{"compound": "platinum silver sulfide (Pt2AgS3)", "space_group": "P-3m1", "method": "TPSSh", "theoretical band gap [eV]": 0.83}
{"compound": "rubidium platinum selenide (Rb2PtSe2)", "space_group": "Immm", "system": "+3.6% biaxial strain in the (100) plane", "method": "SOGGA", "theoretical band gap [eV]": 0.91}
{"compound": "GaAl3BP5", "space_group": "R3m", "method": "r2SCAN", "theoretical band gap [eV]": 1.18}
{"compound": "BFCl2", "space_group": "Cmcm", "method": "HSE06+D3", "theoretical band gap [eV]": 7.06}
{"compound": "Au2Al", "space_group": "Cmmm", "method": "HSE06", "theoretical band gap [eV]": 0.00, "experiment": "Au2Al (phase not stated): band gap = 0 eV (metallic, no gap)"}
{"compound": "Zn4HgS4Te", "space_group": "R3m", "method": "HSE06", "theoretical band gap [eV]": 0.80}
{"compound": "NaIn2I3", "space_group": "Immm", "method": "HSE06", "theoretical band gap [eV]": 2.15}
{"compound": "Cd2Si2P3Bi", "space_group": "C2", "method": "PBEsol", "theoretical band gap [eV]": 0.50}
{"compound": "Cs2CoS2F", "space_group": "P-3m1", "system": "+1.5% uniaxial strain along [0001]", "method": "LDA", "theoretical band gap [eV]": 0.80}
{"compound": "RbIO3", "space_group": "Pmn21", "system": "on the lattice of CsIO3", "method": "SCAN", "theoretical band gap [eV]": 3.58, "experiment": "unstrained RbIO3 (R3m): band gap = 4.0 eV (powder)"}
{"compound": "intermetallic LaAu2Pb2", "space_group": "I4/mmm", "method": "HSE06", "theoretical band gap [eV]": 0.00}
{"compound": "Ge3Si", "space_group": "P-4m2", "system": "at 6 GPa", "method": "PBEsol", "theoretical band gap [eV]": 0.31}
{"compound": "TaNb2S2Se4", "space_group": "P3m1", "system": "on the lattice of TaPt2S2Se4", "method": "HISS+SOC", "theoretical band gap [eV]": 0.00}
{"compound": "AlTlCu2Se2S2", "space_group": "P1", "method": "TASK", "theoretical band gap [eV]": 0.44}
{"compound": "Ga3AlPBi3", "space_group": "Pmm2", "method": "HSEsol+SOC", "theoretical band gap [eV]": 0.00}
{"compound": "hexagonal TaB2", "system": "+2.4% biaxial strain in the (10-10) plane", "method": "r2SCAN", "theoretical band gap [eV]": 0.00, "experiment": "unstrained TaB2 (P6/mmm): band gap = 0 eV (metallic, no gap)"}
{"compound": "Pb3ZnMg2Se3Te3", "space_group": "P31m", "method": "HISS", "theoretical band gap [eV]": 1.74}
{"compound": "CaPtSiGe2", "space_group": "I4mm", "system": "+2.4% biaxial strain in the (110) plane, other dimensions held", "method": "HSE06", "theoretical band gap [eV]": 0.00}
{"compound": "Mg4ZnSe5", "space_group": "R-3m", "method": "r2SCAN50", "theoretical band gap [eV]": 4.35}
{"compound": "CsLaTe2", "space_group": "R-3m", "method": "HSEsol", "theoretical band gap [eV]": 2.13}
{"compound": "1T-SnSe2", "space_group": "P-3m1", "method": "HSE06", "theoretical band gap [eV]": 0.83, "experiment": "band gap = 1.0 eV (1T layered hexagonal (trigonal), optical absorption)"}
{"compound": "BiIn2SbTe6", "space_group": "Pm", "system": "-3% biaxial strain in the (001) plane", "method": "HSE06+D3(BJ)", "theoretical band gap [eV]": 0.23}
{"compound": "cobalt bismuth oxide (CoBi2O6)", "space_group": "P-31m", "system": "+1.6% uniaxial strain along [0001]", "method": "LDA+U", "theoretical band gap [eV]": 0.00}
{"compound": "Ta2Nb2Pt", "space_group": "Cm", "system": "+3.6% uniaxial strain along [010]", "method": "HISS", "theoretical band gap [eV]": 0.00}